When Ba2ErSbO6 in No. 225 is calculated with r²SCAN, the net magnetic moment μ is 0.30 Bohr magnetons per atom.

When MnGa2Se4 in I-4 is calculated with WC, the net magnetic moment μ is 0.71 Bohr magnetons per atom.

We ran HSE06 on InMnGaF6 in No. 149 and found that its net magnetic moment μ is 0.56 Bohr magnetons per atom.

When YCo2Si2 in No. 139 (on the lattice of YAu2Si2) is calculated with PBEsol, the net magnetic moment μ is 0.22 Bohr magnetons per atom.

We ran r²SCAN on MnZnGe in No. 139 and found that its net magnetic moment μ is 0.79 Bohr magnetons per atom.

When AlNiPt2 in P4/mmm is calculated with r2SCAN+SOC, the net magnetic moment μ is 0.20 Bohr magnetons per atom.

When YSc2Rh3Ni6 in No. 12 is calculated with HSE06 (remark: doubtful: it relaxed to a cell whose proportions differ from the given one's by over 8%), the net magnetic moment μ is 0.33 Bohr magnetons per atom.

We ran r²SCAN on IrCrO4 in No. 65 and found that its net magnetic moment μ is 0.23 Bohr magnetons per atom.

When CoRh2Pt in I-4m2 is calculated with r²SCAN, the net magnetic moment μ is 0.74 Bohr magnetons per atom.

When TiVCo2P2 in No. 115 is calculated with PBEsol, the net magnetic moment μ is 0.15 Bohr magnetons per atom.

We ran r²SCAN on sodium nickelate (NaNiO2) in No. 14 (+3% shear strain between [100] and [010]) and found that its net magnetic moment μ is 0.25 Bohr magnetons per atom.

We ran r²SCAN on FeGeO3 in Pmma (on the lattice of CuGeO3) and found that its net magnetic moment μ is 0.80 Bohr magnetons per atom.

We ran WC on ReFe2Ni in P4/mmm (at 2.5 GPa) (remark: doubtful: it relaxed to a cell whose proportions differ from the given one's by over 8%) and found that its net magnetic moment μ is 0.33 Bohr magnetons per atom.

We ran SOGGA11 on RbCeS2 in No. 166 and found that its net magnetic moment μ is 0.25 Bohr magnetons per atom.

We ran MS-B86bl on HfMnAu4 in P4/mmm and found that its net magnetic moment μ is 0.69 Bohr magnetons per atom.

When Mo8FeW in No. 2 is calculated with rev-vdW-DF2 (remark: not the ground state), the net magnetic moment μ is 0.26 Bohr magnetons per atom.

When Rb2NiO2 in No. 139 is calculated with r2SCAN+rVV10, the net magnetic moment μ is 0.40 Bohr magnetons per atom.

We ran optB86b-vdW on La2MnFeO6 in No. 148 and found that its net magnetic moment μ is 0.70 Bohr magnetons per atom.

When InGeCrF6 in P3 (-0.75% uniaxial strain along [11-20]) is calculated with HSE06, the net magnetic moment μ is 0.33 Bohr magnetons per atom.

We ran WC on Ba2LaRuO6 in No. 148 (-1% uniaxial strain along [11-20]) (remark: not the ground state) and found that its net magnetic moment μ is 0.30 Bohr magnetons per atom.

When Co2FeSn in No. 123 is calculated with BLYP, the net magnetic moment μ is 1.37 Bohr magnetons per atom. In the lab, Co2FeSn (Fm-3m) shows a saturation moment per atom of 1.295 μB (film, 5 K, magnetometry).

When Ni7Al in No. 139 (-0.75% biaxial strain in the (100) plane) is calculated with HSE06, the net magnetic moment μ is 0.62 Bohr magnetons per atom.

When Fe2Co in No. 164 (+1.5% biaxial strain in the (0001) plane) is calculated with PBEsol, the net magnetic moment μ is 2.29 Bohr magnetons per atom.

When Hf2VS2Se4 in No. 156 is calculated with PBEsol+SOC, the net magnetic moment μ is 0.12 Bohr magnetons per atom.